Simulation summary

Pd1 Ta2 (Fmmm, No. 69), (001) facet, slab thickness = 12.8 Å by PBEsol+DMFT => largest lasting moment of a d shell in the paramagnet 0.028 μB, largest instantaneous moment of a d shell 0.815 μB, mass enhancement of the quasiparticles 1.006
Ca1 Ga2 Ni1 (Cmcm, No. 63), (110) facet, slab thickness = 11.2 Å by r2SCAN+SOC (remark: doubtful: it includes the strain energy of another functional's geometry) => surface energy 1.27 J/m2
SrAgSi (P63/mmc), Ca substituting for Sr, 1 in 8 by DFT (PBEsol) => substitution energy 0.08 eV
Ir2 Mg1 O6 (P42/mnm, No. 136), (001) facet, slab thickness = 18.5 Å by DFT (PBEsol) => density of states within about 0.2 eV of the Fermi level 0.567 states/eV per atom
MgRh4Ge6 (I-42m), (001) surface, 13.6 Å film by optPBE-vdW => density of states within about 0.2 eV of the Fermi level 0.350 states/eV per atom
Ga6 S1 Se1 Te4 (Cm, No. 8), 2D sheet, thickness 1 layer by rev-vdW-DF2 (remark: doubtful) => ionization energy 5.30 eV
I2 Rb1 Tl1 (R3m, No. 160), (11-20) facet, slab thickness = 7.4 Å by HSE06 hybrid DFT => electron affinity 2.06 eV
Ag2 Al8 Cu3 (Cmmm, No. 65), neutral aluminum vacancy (VAl) (10-fold site), 26-atom host supercell, chemical potentials taken from the elemental phases by r2SCAN meta-GGA => defect formation energy 1.33 eV
In1 Pu1 (P4/mmm, No. 123) by TASK => net moment 2.98 μB/atom
Ca2 N1 Sr1 Zn1 (P4/mmm, No. 123), neutral nitrogen self-interstitial (N_{i}), calculated in a cell of 30 atoms by HISS => density of states within about 0.4 eV of the Fermi level 0.470 states/eV per atom
U2Rh2In (P4/mbm), (100) surface, 3.8 Å film by DFT (PBEsol) => surface energy 1.75 J/m2
Al1 H6 Li1 Rb2 (Fm-3m, No. 225), (110) facet, slab thickness = 5.6 Å by DFT (PBEsol) => electron affinity 1.89 eV
ordered Al0.375In0.625P (C2/m, No. 12) by DFT (PBEsol) => volume 19.1 Å³/atom
Bi3 Pt2 Te1 (P-3, No. 147), selenium-for-tellurium substitution (SeTe), 1 of 6 replaced by PET-MAD-S 1.6 (machine-learned potential) => substitution energy 0.07 eV
Cu1 Ir2 Sc3 (Cmmm, No. 65), (100) facet, slab thickness = 6.8 Å by HSE06 hybrid DFT => calculated band gap 0.00 eV
A15 Cr3Rh, copper-for-rhodium substitution (CuRh), 1 of 8 replaced by r2SCAN+rVV10 => substitution energy 0.52 eV
Al6 Cu1 La2 Si4 (R-3m, No. 166) by SG4 => density of states within about 0.4 eV of the Fermi level 0.309 states/eV per atom
In6 Sc1 Y1 (P4/mmm, No. 123), cadmium-for-indium substitution (CdIn) (next to 8 In and 4 Y), 1 of 24 replaced by r2SCAN meta-GGA => substitution energy 0.13 eV
δ′-dititanium nitride (I41/amd, No. 141), rhodium-for-titanium substitution (RhTi), 1 of 20 replaced by optB88-vdW => density of states within about 0.4 eV of the Fermi level 0.616 states/eV per atom
Bi3 Cu4 In4 Sb1 (P-43m, No. 215) by DFT (PBEsol) => energy of mixing from InCuSb and InCuBi in the F-43m structure -0.474 meV/atom
FeNbO4 (ferric niobate) (C2/m, No. 12), fluorine-for-oxygen substitution (FO) (site 2 of 4), 1 of 24 replaced by B3LYP (remark: not the ground state; doubtful) => calculated widest gap near the Fermi level 1.431 eV; vs observed: undoped FeNbO4 (alloy, Pbcn): band gap = 2.08 eV (photoelectrochemical spectral response)
As2 Ba1 Nb1 Ni1 (I-4m2, No. 119), bismuth-for-arsenic substitution (BiAs), 1 of 10 replaced by PET-OMat-S (machine-learned potential) => substitution energy 1.64 eV
AuNiBi2 (P-3m1), neutral Bi-on-Ni antisite, 36-atom cell by r2SCAN meta-GGA => mean outward shift of the defect site's first shell of neighbours 0.270 Å, largest shift of a host atom 0.311 Å
alpha-PbO2-type SnO2 (Pbcn), Re substituting for Sn, 1 in 8 by mBEEF => calculated widest gap near the Fermi level 1.664 eV, calculated gap between filled and empty levels 0.059 eV; vs observed: SnO2 (Pbcn): band gap = 3.74 eV (film, optical transmission)
Co4 Fe1 Ni6 Pt1 (Immm, No. 71) by r2SCAN meta-GGA => energy of formation -0.06 eV/atom
ordered Cs0.5Rb0.5ZnP (P-3m1, No. 164) by HSE06 hybrid DFT => calculated widest gap near the Fermi level 1.256 eV, calculated gap between filled and empty levels 1.256 eV
ScNiSi3 (Cmmm), neutral Si vacancy (site 3 of 3), 50-atom cell by r2SCAN meta-GGA => mean outward shift of the defect site's first shell of neighbours -0.141 Å, largest shift of a host atom 0.188 Å
Co1 Cr1 Cu1 S4 (P222, No. 16) by r2SCAN+rVV10 (remark: doubtful) => energy of mixing from Cu2CrS4 and Co2CrS4 in the P-42m structure -18.25 meV/atom, Poisson's ratio (Hill average) 0.268
Ca2 Cu2 Ga1, (100) thin film, thickness ≈ 8 Å, Mg substituted for the outermost Ca by HSE06 hybrid DFT => calculated band gap 0.00 eV
Cu2MoCl6 (R-3) by PBEsol+SOC => net moment 0.22 μB/atom
Sc6 Si1 Sn2 (P-62m, No. 189) by DFT-LDA => density of states within about 0.2 eV of the Fermi level 1.536 states/eV per atom
Au1 Pt2 (I4/mmm, No. 139), (110) facet, slab thickness = 5.9 Å by HSEsol (remark: doubtful: it includes the strain energy of another functional's geometry) => surface energy 1.94 J/m2